DFT results

r2SCAN meta-GGA predicts that Al10Ru2Pr (Cmcm) has a density of 4.77 g/cm³, an energy above competing phases of -35 meV/atom and a states at Fermi level of 0.22 per eV per atom. DD-RSH-CAM with spin-orbit coupling predicts that Cd2Si2AsP3 (C2) has a theoretical excess of the least direct gap over the band gap by DD-RSH-CAM of 0.00 eV. r2SCAN meta-GGA gives Hf6N5 (C2/m) a formation energy of -1.77 eV/atom. r2SCAN+rVV10 predicts that AgInTe2 (silver indium telluride) (I-42d) has a volume of 33.4 Å³/atom. Experimentally, it has a volume of 33.02 Å³/atom (diffraction). r2SCAN meta-GGA predicts that Mn3Si (trimanganese silicide) (I4/mmm) has a net magnetic moment of 0.27 μB/atom. phonons at Γ and the response to a field (r2SCAN+rVV10) predicts that BeCdSe2 (Pna21) has a static permittivity, as AMSET was given it of 9.2 and a polar phonon's effective energy of 29 meV. MPB, on r2SCAN with the gap of HSE06 predicts that anatase titania has a shortest wavelength at which a waveguide's dispersion is anomalous of 678 nm. Boltzmann equation in r2SCAN+U predicts that delafossite CuFeO2 (R-3m) (temperature: 150) (remark: without scattering by spins) has a mean lattice thermal conductivity at 150 K by the Boltzmann equation in r2SCAN+U of 62.41 W/(m K), a lattice thermal conductivity in its worst direction at 150 K by the Boltzmann equation in r2SCAN+U of 46.27 W/(m K) and a ratio of the best direction's lattice thermal conductivity to the worst's at 150 K by the Boltzmann equation in r2SCAN+U of 2.05. r2SCAN+rVV10 predicts that the GaIn3Sb4 (2 1 1) surface (P-43m) has a surface energy of 0.47 J/m2. r2SCAN, on the structure from HSE06, of the electrons alone, at long wavelengths predicts that T2-MgAl2C2 (P-3m1) has a refractive index in r2SCAN of 2.695 and a birefringence in r2SCAN of 0.189. r2SCAN meta-GGA predicts that GaCd2CuTe4 (I-42m) has a shear modulus of 19 GPa and a Young's modulus of 50 GPa. r2SCAN meta-GGA predicts that GaPt3B (R32) has a formation energy of -0.45 eV/atom. r2SCAN meta-GGA predicts that the (10-10) surface of Ni6GeSb (P-6m2) (no spin) has a surface energy of 1.37 J/m2. Boltzmann equation in PBEsol predicts that Mg2SrSb2 (P-3m1) (temperature: 300) has a mean lattice thermal conductivity at 300 K by the Boltzmann equation in PBEsol of 6.43 W/(m K), a lattice thermal conductivity in its worst direction at 300 K by the Boltzmann equation in PBEsol of 6.31 W/(m K), a ratio of the best direction's lattice thermal conductivity to the worst's at 300 K by the Boltzmann equation in PBEsol of 1.03, a mean width of the phonons, as a share of their frequency, at 300 K by the Boltzmann equation in PBEsol of 1.04 % and a share of the lattice thermal conductivity that is tunnelling between modes at 300 K by the Boltzmann equation in PBEsol of 1.18 %. r2SCAN meta-GGA gives FeAs2O6 (P-31m) a net magnetic moment of 0.00 μB/atom. r2SCAN meta-GGA gives the In9Ag4Y11 (0 1 0) surface (Cmmm) a surface energy of 1.24 J/m2.